First-principles data

According to PET-OMat-S (machine-learned potential), Mn2As2O7 (space group C2/m) (remark: not the ground state) has an average volume per atom of 13 Å³/atom. Measurements on it find a volume of 12.57 Å³/atom (295 K, diffraction).
At the HSE06 hybrid DFT level, Ca2Pd3Au (space group R-3m, rhombohedral) shows an average volume per atom of 20 Å³/atom.
At the PET-OMAD-S+D3(BJ) (machine-learned potential) level, stannite Cu2HgSnSe4 shows an average volume per atom of 23 Å³/atom. Experimentally, Cu2HgSnSe4 (I-42m) has a volume of 24.25 Å³/atom (diffraction).
According to PET-MAD-S 1.6 (machine-learned potential), NiSn (space group P63/mmc, hexagonal) (under uniaxial strain of -0.75% in the [0001] direction) has an average volume per atom of 17 Å³/atom. In experiments on unstrained NiSn (P63/mmc), the volume is 18.18 Å³/atom (diffraction).
According to HSE06 hybrid DFT, NaLiBe2Sb2 (space group P-3m1, trigonal) (under uniaxial strain of +1.2% in the [11-20] direction) has an average volume per atom of 20 Å³/atom.
At the DFT (PBEsol) level, MoCu5 (space group Cmmm) shows an average volume per atom of 12 Å³/atom.
At the r2SCAN meta-GGA level, InAl4SbAs4 (space group R3m, rhombohedral) shows an average volume per atom of 25 Å³/atom.
At the DFT-LDA level, BaCaMg (space group I4mm, tetragonal) shows an average volume per atom of 38 Å³/atom.
According to DFT-LDA, Rh2ZnAl (space group P4/mmm, tetragonal) has an average volume per atom of 13 Å³/atom.
At the HSE06+D3 level, InSBr (space group Pmn21, orthorhombic) shows an average volume per atom of 31 Å³/atom.
According to r2SCAN meta-GGA, Ca2Co2BSi (space group Immm, orthorhombic) ((100)-plane biaxial strain: -2%) has an average volume per atom of 17 Å³/atom.
According to optB86b-vdW, MgNiZn (space group Imma, orthorhombic) has an average volume per atom of 14 Å³/atom.
According to DFT (PBEsol), Ga3Al2AsSb4 (space group Imm2) has an average volume per atom of 28 Å³/atom.
At the r2SCAN meta-GGA level, Ca2Cu2SbAs (space group Imma, orthorhombic) shows an average volume per atom of 21 Å³/atom.
At the HSEsol level, RuAgBi2O6 (space group R3) (remark: doubtful) shows an average volume per atom of 14 Å³/atom.
At the SCAN level, TaAu3 (space group I4/mmm, tetragonal) shows an average volume per atom of 17 Å³/atom.